Simulation summary

## Tl2Sc2Bi2S in I4/mmm
HSE06 results
remark: doubtful: it includes the strain energy of another functional's geometry
formation energy: -0.8 eV/atom

## RhCu in Pm3̄m
PBEsol results
volume: 13 Å³/atom

## Ba2TlPCl2 in P-6m2
r2SCAN results
remark: doubtful
hole mass (harmonic mean over directions): 4.426 m_e

## Mn4HgO5 in I4/m, on the lattice of Cd4HgO5
HSE06 results
computed band gap: 0.0 eV

## LaAuZn2Si in Imm2, -1.2% uniaxial strain along [100]
PBEsol results
volume: 19 Å³/atom

## S7O6F30 in R-3
r²SCAN+rVV10 results
volume: 11 Å³/atom

## ilmenite-type ZnSiO3 in R-3, +1% biaxial strain in the (10-10) plane
rigid-ion Morse (force field) results
volume: 9 Å³/atom
expt.: unstrained ZnSiO3 (C2/c): volume 11.05 Å³/atom (diffraction)

## Ca₂Al₂Te₅ in P3̄m1, (0001) biaxial strain, ε = +0.8%
rev-vdW-DF2 results
computed smallest direct gap: 0.252 eV

## TiS₂O₆ in P3̄m1
rev-vdW-DF2 results
hole mass (harmonic mean over directions): 1.391 m_e
median energy of the optical transitions: 4.691 eV

## Co₄Ru₅ in I4/mmm
PBEsol results
density of states within about 0.2 eV of the Fermi level: 1.207 states/eV per atom

## Hg₇O₃Cl₂ in Pbcm, (001) biaxial strain, ε = +1%
PBEsol results
computed smallest direct gap: 0.929 eV

## C₂H₇ClN₄O₅ in P2₁/c, external pressure of 6 GPa
rVV10 results
remark: without LO-TO splitting
highest zone-center phonon frequency: 3545 cm-1